Calculated properties

1. ordered ZnS0.6Se0.4 [R3m]: PBEsol orientationally averaged effective hole mass (harmonic average) 0.354 m₀
2. ScIn2GaO6 [R-3], R-3-type order, 100% pairs of dissimilar atoms: PBE (remark: doubtful) orientationally averaged effective hole mass (harmonic average) 1.966 m₀
3. SiC [P3m1]: PBE orientationally averaged effective hole mass (harmonic average) 0.578 m₀; vs expt.: SiC (α, hexagonal, P63mc): hole mass = 1 m_e
4. ordered Sc0.5In0.5N [P4/mmm], under uniaxial strain of +0.75% in the [001] direction: PBEsol orientationally averaged effective hole mass (harmonic average) 0.503 m₀, elastic strain energy 0.444 meV/atom, uniaxial stress (+ tensile, − compressive) 1.725 GPa
5. In2GaP3 [I-4m2]: rVV10 orientationally averaged effective hole mass (harmonic average) 0.141 m₀
6. delafossite CuAlO2 [R-3m]: PBEsol (remark: doubtful) orientationally averaged effective hole mass (harmonic average) 1.998 m₀; vs expt.: hole mass = 0.6 m_e (delafossite 3R, single crystal, in the basal plane, 300 K, ARPES)
7. Ga4TeSeS2, 2D form: LAK orientationally averaged effective hole mass (harmonic average) 0.231 m₀
8. Be2TiGeO6 [R3]: PBE orientationally averaged effective hole mass (harmonic average) 2.509 m₀
9. LaLuAl2O6 [R32], (0001) in-plane biaxial strain of -1.2%: rSCAN (remark: doubtful) orientationally averaged effective hole mass (harmonic average) 1.728 m₀
10. Pb3ZrSn2O9 [Cmmm]: LAK (remark: doubtful) orientationally averaged effective hole mass (harmonic average) 1.787 m₀
11. Al2ScInN4 [P2/m], under uniaxial strain of +1.6% in the [001] direction: r2SCAN (remark: doubtful) orientationally averaged effective hole mass (harmonic average) 0.681 m₀
12. LuZn3PAs2 [P-6m2], under uniaxial strain of -0.5% in the [0001] direction: rev-vdW-DF2 orientationally averaged effective hole mass (harmonic average) 0.109 m₀, elastic strain energy 0.281 meV/atom, uniaxial stress (+ tensile, − compressive) -0.716 GPa
13. LiPb2O6I [Fm-3m]: PBE (remark: doubtful) orientationally averaged effective hole mass (harmonic average) 1.759 m₀
14. hexagonal CrSi2, under uniaxial strain of -2.4% in the [0001] direction: PBEsol orientationally averaged effective hole mass (harmonic average) 1.066 m₀, elastic strain energy 8.789 meV/atom, uniaxial stress (+ tensile, − compressive) -10.25 GPa; vs expt.: unstrained CrSi2 (C40, P6222): hole mass = 3.2 m_e (density-of-states)
15. Ge2SbS2I3 [Cmcm], at p = 1 GPa: LDA (remark: doubtful) orientationally averaged effective hole mass (harmonic average) 1.298 m₀
16. Bi2Te3 [R-3m], (0001) in-plane biaxial strain of -0.75%: LDA (remark: doubtful: the gap is so narrow that the bands may be inverted) orientationally averaged effective hole mass (harmonic average) 0.055 m₀; vs expt.: unstrained Bi2Te3 (R-3m): hole mass = 0.2 m_e (300 K)